- SrCO$_{3}$ [Cmcm, #63]: a fit to the RPA's screening (on r2SCAN's bands) screening wave vector 1.33 Å⁻¹
- BaMgP$_{2}$ [Pnma, #62], (100) surface: r2SCAN+rVV10 surface energy σ 0.80 J/m2
- GeMo2O6 [Pnnm]: r2SCAN+U theoretical minimum direct band gap 1.45 eV
- Co$_{3}$PdAs$_{2}$ [P4mm, #99]: r2SCAN meta-GGA magnetic moment per atom 0.00 Bohr magnetons per atom
- SrHfTa$_{2}$O$_{6}$ [Pmmm, #47]: r2SCANh atomic volume 12.8 Å^3/atom
- CuNi$_{4}$Se$_{5}$ [Pnma, #62]: r2SCAN+rVV10 magnetic moment per atom 0.00 Bohr magnetons per atom
- Mn$_{2}$WAl [Fm-3m, #225]: r2SCAN+rVV10 atomic volume 14.1 Å^3/atom
- InSe [R-3, #148]: r2SCAN+rVV10 incompressibility 20 GPa [experimental value: InSe (3-layer polytype, R3m): bulk modulus 24 GPa (single crystal, single-crystal X-ray diffraction under pressure)]